SevenNet-0 (machine-learned potential) predicts that SrZrGaSb (Amm2) (remark: doubtful: it relaxed to a cell whose proportions differ from the given one's by over 8%) has a volume of 28 Å³/atom. r2SCAN gives ordered W0.125Mo0.875N (Cm) (under biaxial strain of -1.5% in the (010) plane) a volume of 10 Å³/atom. SCAN gives vacancy-ordered double perovskite Cs2PtCl6 (Fm-3m) (uniaxial strain ∥ [111]: -0.5%) a volume of 30 Å³/atom. Experiment gives unstrained Cs2PtCl6 (Fm-3m) a volume of 29.41 Å³/atom (diffraction). PBEsol gives SnGe7Si4 (P3m1) (under biaxial strain of +3% in the (0001) plane) a volume of 24 Å³/atom. PBE predicts that ZnHfO3 (Cm) has a volume of 12 Å³/atom. r2SCAN gives YLuTa2O8 (C2) (under biaxial strain of -2.4% in the (001) plane) a volume of 12 Å³/atom. PET-MAD-S 1.6 (machine-learned potential) predicts that Ge7Si (R3) has a volume of 21 Å³/atom. MACE-MPA-0 (machine-learned potential) gives LiPdIn2 (Fm-3m) a volume of 18 Å³/atom. PBE gives Fe (I4/mmm) a volume of 11 Å³/atom. As measured, Fe (Im-3m) has a volume of 11.76 Å³/atom (298 K, diffraction). PBEsol gives K2ZrMoO6 (P4/mmm) (external pressure of 8 GPa) a volume of 13 Å³/atom. PBEsol gives Nb3CrN4 (Imm2) (under biaxial strain of -0.5% in the (010) plane) a volume of 10 Å³/atom. GFN1-xTB (tight binding) predicts that ordered Hf0.25Ti0.75N (P4/mmm) (under biaxial strain of +3% in the (100) plane) has a volume of 10 Å³/atom. PBE+U predicts that Sr5Fe2Cr3O14 (P-3m1) has a volume of 14 Å³/atom. SevenNet-l3i5 (machine-learned potential) gives MnP-type FeP (Pnma) (+1% biaxial strain in the (010) plane) a volume of 11 Å³/atom. Measurements on unstrained FeP (Pnma) find a volume of 11.80 Å³/atom (diffraction). r2SCAN+rVV10 predicts that TaMoS3Te (P3m1) has a volume of 20 Å³/atom. PET-OMAD-S (machine-learned potential) gives Al2NP (P3m1) a volume of 15 Å³/atom. r2SCAN gives Cs2CdSeSO6 (R3m) (at 3 GPa) a volume of 17 Å³/atom. PET-OMat-S (machine-learned potential) predicts that ordered Hf0.75Zr0.25N (C2/m) (uniaxial strain ∥ [001]: +1%) has a volume of 12 Å³/atom. PBEsol predicts that rock-salt SiC (Fm-3m) has a volume of 8 Å³/atom. Experimentally, SiC (R3m) has a volume of 10.33 Å³/atom (diffraction). MACE-MPA-0 (machine-learned potential) predicts that Fe2PtNi (P2/m) has a volume of 13 Å³/atom. LDA+U predicts that NiO (R-3m) has a volume of 9 Å³/atom. When NiO (Fm-3m) is measured, the volume is 9.12 Å³/atom (diffraction). EAM (force field) gives CoPtNi6 (Fm-3m) a volume of 11 Å³/atom. PET-OMAD-S (machine-learned potential) gives ordered Sn0.5Ge0.5 (P6_3mc) (under biaxial strain of +2.4% in the (11-20) plane) a volume of 29 Å³/atom. rSCAN gives antifluorite Li2Te (uniaxial strain ∥ [001]: +0.75%) a volume of 23 Å³/atom. In experiments on unstrained Li2Te (Fm-3m), the volume is 22.93 Å³/atom (diffraction).